Simulation summary

RhBaSbO6 (P312) by hybrid DFT (HSE06) => calculated energy band gap 1.56 eV
half-Heusler lithium zinc nitride by hybrid DFT (HSE06) => calculated energy band gap 1.91 eV [observed: band gap = 1.98 eV (photoacoustic spectroscopy)]
double perovskite TiLa2MgO6 by DFT (PBEsol) => calculated energy band gap 3.26 eV
In2Ga2AlAs5 (indium gallium aluminum arsenide) (I-4m2), ε_biax = -1.6% in the (001) plane by DFT (PBEsol) => calculated energy band gap 0.28 eV
Ba-Sr-In compound Ba2SrIn (P4/mmm) by hybrid DFT (HSE06) => calculated energy band gap 0.00 eV
Cu4Cs4TeSe3 (Cm) by DFT (PBEsol) => calculated energy band gap 1.45 eV
Ni-Cu-Al compound NiCu2Al3 (Cmmm) by PBEsol+DMFT => calculated energy band gap 0.00 eV
TaGaF6 (Fm-3m) by hybrid DFT (HSE06) => calculated energy band gap 5.71 eV
ZnSc2GeO6 (R3), under +5.4% shear between [11-20] and [1-100] by hybrid DFT (HSE06) => calculated energy band gap 5.23 eV
BaZnTiSe4 (P4/nbm) by DD-r²SCANH => calculated energy band gap 3.16 eV
rhombohedral potassium niobium oxide, uniaxial strain ∥ [1-100]: +1.5% by DFT (r2SCAN) => calculated energy band gap 2.46 eV
zinc-blende GaN (F-43m), -3% biaxial strain in the (110) plane, other dimensions held by hybrid DFT (HSE06) => calculated energy band gap 3.35 eV [observed: unstrained GaN (cubic, F-43m): band gap = 3.3 eV]
Cs-Rb-Mg-Bi compound CsRbMg2Bi2 (P4mm) by hybrid DFT (HSE06) => calculated energy band gap 0.90 eV
Pt-Cu compound Pt5Cu (P-62m) by hybrid DFT (HSE06) => calculated energy band gap 0.00 eV
CdI2-type silicon disulfide (P-3m1), uniaxial strain ∥ [11-20]: -1% by PBEsol+D3(BJ) => calculated energy band gap 1.15 eV
Ga5PAs3Sb (R3m) by N12 => calculated energy band gap 0.00 eV
YBa2SbO6 (R-3) by hybrid DFT (HSE06) => calculated energy band gap 5.73 eV
Ag2LaGeSi (I4mm), +2.4% biaxial (001) strain at constant perpendicular cell length by DFT (r2SCAN) => calculated energy band gap 0.00 eV
Ba2CdAs2 (barium cadmium arsenide) (Cmc2_1) by hybrid DFT (HSE06) => calculated energy band gap 1.04 eV
trilithium phosphate (I-42m) by DSH => calculated energy band gap 10.70 eV [observed: Li3PO4 (γ, Pnma): band gap = 8.0 eV (single crystal)]
Al3As2N (Cmc21) by DFT (r2SCAN) => calculated energy band gap 1.99 eV
Cd5SSe3Te (R3m), +2.4% [11-20] uniaxial strain, lateral dimensions fixed by hybrid DFT (HSE06) => calculated energy band gap 0.74 eV
Ti-Ta-Ir compound TiTaIr2 (Pm) by r²SCAN+SOC => calculated energy band gap 0.00 eV
Sc-Rh-Au compound ScRhAu4 (C2/m) by DFT (PBEsol) => calculated energy band gap 0.00 eV
CaAg2SnSe4 (calcium silver tin selenide) (I-4) by TASK => calculated energy band gap 1.47 eV
Sn2ZrSe6 (tin zirconium selenide) (R-3), ε_biax = -3.6% in the (0001) plane by HSE06+D3(BJ) => calculated energy band gap 0.81 eV
GaIn3Se2S2 (Cm), at 6 GPa by rVV10 => calculated energy band gap 0.26 eV
AgNa2AsSe4 (I-4), using the Na2AgAsS4 cell parameters by hybrid DFT (HSE06) => calculated energy band gap 1.20 eV
TiS (P63/mmc), -2.4% biaxial strain in the (10-10) plane, other dimensions held by hybrid DFT (HSE06) => calculated energy band gap 0.00 eV
Ti-Cu compound Ti3Cu4 (I4/mmm), uniaxial strain ∥ [001]: +0.5% by HISS => calculated energy band gap 0.00 eV
Ba3Au2Cd2As4 (barium gold cadmium arsenide) (P-3m1), using the Ba3Au2Zn2As4 cell parameters by TPSS => calculated energy band gap 0.00 eV
CoNi3Mn2 (P2/m), on the lattice of CoNi3Al2 by HISS (remark: doubtful: it relaxed to a cell whose proportions differ from the given one's by over 8%) => calculated energy band gap 0.00 eV